First-principles data

Formula  Symmetry  Case  Method  Result  measured
Na6SbBi  P-6m2  under uniaxial strain of +0.5% in the [1-100] direction  LDA  ΔE vs. the undeformed cell 0.108 meV atom⁻¹; longitudinal stress in uniaxial tension (+) or compression (−) 0.193 GPa  -
nickel monoselenide  P42/mmc  -  r2SCAN  volume per atom 18.5 Å³/atom  NiSe (P63/mmc): volume 15.51 Å³/atom (diffraction)
GeSi2  P-3m1  +1% biaxial strain in the (0001) plane  LDA  direction-averaged hole mass mh (harmonic mean) 0.219 m0; ΔE vs. the undeformed cell 2.680 meV atom⁻¹; mean in-plane stress (negative in compression) 2.085 GPa  -
Mo2S3Te  P3m1  -  rSCAN  computed Eg^dir 1.002 eV  -
Hf2GeSiO8  I-4  P = 12 GPa  MACE-MPA-0 (machine-learned potential)  volume per atom 9.8 Å³/atom  -
VWSe4  -  sheet  WC  magnetic moment per atom 0.10 μB per atom  -
Mo3Ni intermetallic  Pm-3m  -  PBE  bulk modulus B 241 GPa  -
CsCl-type caesium iodide  -  -1.2% (110) biaxial strain  HSE06@PBE  computed Eg^dir 4.679 eV  unstrained CsI (Pm-3m): band gap 6.4 eV
Cd2Au2O5 (cadmium gold oxide)  P-3m1  -  PBE+D3(BJ)  electronic density of states near the Fermi level (within about 0.2 eV) 0.566 states/eV per atom  -
CdZn3S2Te2  P-4m2  -1.6% biaxial strain in the (001) plane  PBE  cell length a 4.120 angstrom; c lattice constant 12.07 angstrom; density ρ 5.090 g/cm³; mean nearest-neighbor separation 2.513 angstrom; min. S–1NN distance 2.407 angstrom; longest S bond length in the first coordination shell 2.415 angstrom  -
TaNbBi2 intermetallic  Imm2  -  PBE  volume per atom 23.3 Å³/atom  -
FeCo2NiB2  Cm  -  PBEsol  electronic density of states near the Fermi level (within about 0.2 eV) 1.047 states/eV per atom; spin polarization ratio near the Fermi energy -45.56 %; maximum local spin moment 1.808 μB  -
niobium(III) nitride  Fm-3m  P = 4 GPa  WC  electronic density of states near the Fermi level (within about 0.2 eV) 0.452 states/eV per atom; mean Fermi velocity ⟨vF⟩ 8.556 10⁵ m/s  -
Ga3AlP2As2  Amm2  under uniaxial strain of +1.2% in the [010] direction  PET-OMat-S+D3(BJ) (machine-learned potential)  ΔE vs. the undeformed cell 1.159 meV atom⁻¹; longitudinal stress in uniaxial tension (+) or compression (−) 1.379 GPa  -
InCrO3 (indium chromium oxide)  R3c  -  LDA  maximum local spin moment 3.014 μB  InCrO3 (Pnma): ordered moment 2.5 μB (for Cr, 1.5 K, neutron powder diffraction)
periclase (magnesium monoxide)  -  -  LAK  computed Eg^dir 5.959 eV  band gap 7.8 eV